{"formula": "Ti2NbVO8", "sg": "Immm", "xc": "r2SCAN+D3(BJ)", "largest atomic spin magnetic moment [μB]": 1.548}
{"formula": "niobium platinum boride (Nb6PtB7)", "sg": "C2/c, monoclinic", "case": "far configuration", "xc": "PET-OMAD-S (machine-learned potential)", "defect–defect interaction energy (negative if attractive) [eV]": 0.272}
{"formula": "ordered Hf0.75Ti0.25SSe", "sg": "Pm, monoclinic", "case": "two-dimensional crystal, 2-layer", "xc": "DFT (LDA)", "ionization energy [eV]": 5.84}
{"formula": "CaCrF5", "sg": "C2/c", "xc": "DFT-HSE06", "computed largest energy gap near the Fermi level [eV]": 4.668, "computed highest occupied to lowest unoccupied eigenvalue gap [eV]": 4.668, "largest atomic spin magnetic moment [μB]": 2.550}
{"formula": "niobium vanadium sulfide (NbV3S8)", "sg": "Imm2, orthorhombic", "xc": "rVV10", "average volume per atom [Å³ per atom]": 18.2}
{"formula": "ordered LiTa2.5Nb0.5O8", "sg": "Pc, monoclinic", "xc": "DFT-r2SCAN", "average volume per atom [Å³ per atom]": 11.4}
{"formula": "SrCa2LaIr intermetallic", "sg": "P4/mmm, tetragonal", "case": "substitutional Sc on the Sr site (ScSr), 16.7% Sc-doped", "xc": "DFT-r2SCAN", "N(E) within ~0.4 eV of E_F [states/eV per atom]": 0.742}
{"formula": "molybdenum telluride (MoTe2)", "sg": "P-6m2, hexagonal", "xc": "DFT (LDA)", "directional harmonic mean hole mass ⟨1/m_h*⟩⁻¹ [m₀]": 0.891}
{"formula": "ordered GaTe0.125Se0.375S0.5", "sg": "Pm, monoclinic", "xc": "HSE06+D3(BJ)", "computed largest energy gap near the Fermi level [eV]": 1.852, "computed highest occupied to lowest unoccupied eigenvalue gap [eV]": 1.852}
{"formula": "barium vanadium ruthenium oxide (BaVRuO6)", "sg": "P312, trigonal", "case": "(11-20)-oriented surface, 5.1-Å-thick slab", "xc": "DFT-PBEsol", "remark": "not the ground state", "surface formation energy [J m⁻²]": 0.25}
{"formula": "In2Al4AsPSb4", "sg": "Cm, monoclinic", "xc": "SevenNet-0 (machine-learned potential)", "Hill-averaged shear modulus G_H [GPa]": 16.91, "E_Hill [GPa]": 45.44, "highest phonon frequency at q = 0 for the cell used in the calculation [cm-1]": 310.4, "excess enthalpy over a mechanical mixture of P3m1 InAl2PSb2 and P3m1 InAl2AsSb2 [meV per atom]": 0.121, "ν_H": 0.343, "Vickers hardness H_V from an empirical formula [GPa]": 2.554}
{"formula": "zinc selenide (ZnSe)", "sg": "Pmmn, orthorhombic", "case": "(100)-oriented surface, 4.0-Å-thick slab", "xc": "HSE03", "computed E_g [eV]": 3.27, "experiment": "ZnSe (F-43m): band gap = 2.7 eV (p-type)"}
{"formula": "Y2CuAs2", "case": "(11-20) film, about 8 Å thick (on the ordered crystal's own axes)", "xc": "DFT-r2SCAN", "N(E) within ~0.2 eV of E_F [states/eV per atom]": 0.485}
{"formula": "FeRhPd intermetallic", "sg": "P4/nmm, tetragonal", "case": "(110)-oriented surface, 7.6-Å-thick slab", "xc": "DFT-HSE06", "N(E) within ~0.2 eV of E_F [states/eV per atom]": 0.415, "spin polarization ratio near the Fermi energy [%]": -43.72, "largest atomic spin magnetic moment [μB]": 3.674}
{"formula": "enargite Cu3AsS4", "case": "substitutional Mg on the As site (MgAs), 25% Mg-doped", "xc": "DFT-HSE06", "computed largest energy gap near the Fermi level [eV]": 0.895, "computed highest occupied to lowest unoccupied eigenvalue gap [eV]": 0.000, "experiment": "undoped Cu3AsS4 (Pmn21): band gap = 1.24 eV"}
{"formula": "KIO3", "sg": "R3, rhombohedral", "case": "substitutional N on the O site (NO) (site 2 of 4), substitution level 1/24", "xc": "HISS", "computed highest occupied to lowest unoccupied eigenvalue gap [eV]": 3.208, "total spin magnetic moment of the cell [μB]": 1, "largest atomic spin magnetic moment [μB]": 0.693}